{"formula": "Al2Mo5Ti", "sg": "#115", "xc": "r2SCAN", "G [GPa]": 114, "elastic modulus (E) [GPa]": 290, "Poisson's ratio": 0.27, "mass density [g/cm^3]": 7.91, "incompressibility K [GPa]": 215, "A^U": 0.22}
{"formula": "In3Cu2Hf3", "sg": "#189", "xc": "r2SCAN", "G [GPa]": 56.8, "elastic modulus (E) [GPa]": 147, "Poisson's ratio": 0.29, "mass density [g/cm^3]": 11, "incompressibility K [GPa]": 117, "A^U": 1.1}
{"formula": "BiGeTe3", "sg": "#162", "xc": "r²SCAN+rVV10", "G [GPa]": 13.0, "elastic modulus (E) [GPa]": 33.0, "Poisson's ratio": 0.27, "mass density [g/cm^3]": 6.48, "incompressibility K [GPa]": 21.4, "A^U": 2.0}
{"formula": "Cu2Ni3Y", "sg": "#191", "xc": "r2SCAN", "G [GPa]": 67.5, "elastic modulus (E) [GPa]": 176, "Poisson's ratio": 0.31, "mass density [g/cm^3]": 7.95, "incompressibility K [GPa]": 151, "A^U": 0.08}
{"formula": "Mo2C", "sg": "P-3m1", "xc": "r2SCAN", "G [GPa]": 151, "elastic modulus (E) [GPa]": 385, "Poisson's ratio": 0.27, "mass density [g/cm^3]": 9.04, "incompressibility K [GPa]": 283, "A^U": 0.17, "measured": "density = 9.06 g/cm³ (Mo2C type, hexagonal, x-ray); Mo2C (Pbcn): shear modulus = 139 GPa (ultrasonic pulse-echo), Poisson's ratio = 0.264 (ultrasonic pulse-echo); Mo2C (phase not stated): Young's modulus = 530 GPa, bulk modulus = 307 GPa"}
{"formula": "LaAgS2O8", "sg": "#2", "xc": "r2SCAN", "G [GPa]": 28.1, "elastic modulus (E) [GPa]": 74.9, "Poisson's ratio": 0.33, "mass density [g/cm^3]": 4.74, "incompressibility K [GPa]": 72.5, "A^U": 0.84}
{"formula": "GaLa4TeSe2", "sg": "#10", "xc": "r²SCAN+rVV10", "G [GPa]": 30.5, "elastic modulus (E) [GPa]": 78.6, "Poisson's ratio": 0.29, "mass density [g/cm^3]": 6.22, "incompressibility K [GPa]": 62.6, "A^U": 2.9}
{"formula": "In4SbSe3", "sg": "#139", "xc": "r²SCAN+rVV10", "G [GPa]": 26.4, "elastic modulus (E) [GPa]": 69.1, "Poisson's ratio": 0.31, "mass density [g/cm^3]": 6.69, "incompressibility K [GPa]": 60.9, "A^U": 0.37}
{"formula": "SrCaPtAu", "sg": "Amm2", "xc": "r2SCAN", "G [GPa]": 24.8, "elastic modulus (E) [GPa]": 64.7, "Poisson's ratio": 0.31, "mass density [g/cm^3]": 8.34, "incompressibility K [GPa]": 54.6, "A^U": 0.38}
{"formula": "CaIn2Sb2", "sg": "P63/mmc", "xc": "r²SCAN+rVV10", "G [GPa]": 24.9, "elastic modulus (E) [GPa]": 62.8, "Poisson's ratio": 0.26, "mass density [g/cm^3]": 5.38, "incompressibility K [GPa]": 43.9, "A^U": 0.02}
{"formula": "ordered HgTe0.8Se0.2", "sg": "#160", "xc": "r²SCAN+rVV10", "G [GPa]": 12.8, "elastic modulus (E) [GPa]": 35.1, "Poisson's ratio": 0.37, "mass density [g/cm^3]": 7.88, "incompressibility K [GPa]": 44.6, "A^U": 1.5}
{"formula": "TcAl4", "sg": "Cm", "xc": "r2SCAN", "G [GPa]": 80.0, "elastic modulus (E) [GPa]": 200, "Poisson's ratio": 0.25, "mass density [g/cm^3]": 4.52, "incompressibility K [GPa]": 134, "A^U": 0.30, "measured": "TcAl4 (phase not stated): density = 4.723 g/cm³ (X-ray)"}